Calculations on rhombohedral CaBiO3 (R3) with r²SCAN yield a computed min. direct gap (incl. SOC) of 2.19 eV.

Experimentally, Mg2SnS4 (Pnma) has a band gap of 2.05 eV (orthorhombic, approximate). With r²SCAN, we obtain for Mg2SnS4 (Pnma) a computed min. direct gap (incl. SOC) of 2.66 eV.

Calculations on monoclinic Tl3LaCl6 (P21/c) with r2SCAN+rVV10 yield a computed min. direct gap (incl. SOC) of 3.97 eV.

Calculations on MgSb2Se4 (C2/m) with r2SCAN+rVV10 yield a computed min. direct gap (incl. SOC) of 1.16 eV.

With r²SCAN, we obtain for Ca2La3Sb3O14 (R-3m) a computed min. direct gap (incl. SOC) of 3.31 eV.

Calculations on ZnInAlTe4 (I-4) with r2SCAN+rVV10 yield a computed min. direct gap (incl. SOC) of 1.29 eV.

With r²SCAN, we obtain for Cu2Al2TeSe3 (C2) a computed min. direct gap (incl. SOC) of 1.34 eV.

Calculations on trigonal Ac2O3 (P-3m1) with r²SCAN yield a computed min. direct gap (incl. SOC) of 4.23 eV.

As measured, WSe2 (P63/mmc) has a smallest direct gap of 1.62 eV (spectroscopic ellipsometry). Calculations on hexagonal WSe2 (P-6m2) with r2SCAN+rVV10 yield a computed min. direct gap (incl. SOC) of 1.33 eV.

Calculations on hexagonal BaSn3O4 (P-62c) with r²SCAN yield a computed min. direct gap (incl. SOC) of 2.17 eV.

With r2SCAN+rVV10, we obtain for monoclinic Pb4(CO3)Cl6·H2O (P21/m) a computed min. direct gap (incl. SOC) of 3.41 eV.

Calculations on monoclinic YSnF7 (P21) with r²SCAN yield a computed min. direct gap (incl. SOC) of 6.06 eV.

With r²SCAN, we obtain for monoclinic CaSnV2O8 (C2/m) a computed min. direct gap (incl. SOC) of 3.86 eV.

Calculations on rhombohedral Ba6Y2W3O18 (R-3m) with r²SCAN yield a computed min. direct gap (incl. SOC) of 3.10 eV.

With r2SCAN+rVV10, we obtain for MgBe2Te3 (Cc) a computed min. direct gap (incl. SOC) of 2.67 eV.

With r²SCAN, we obtain for BiPO4 (P21/m) a computed min. direct gap (incl. SOC) of 3.99 eV.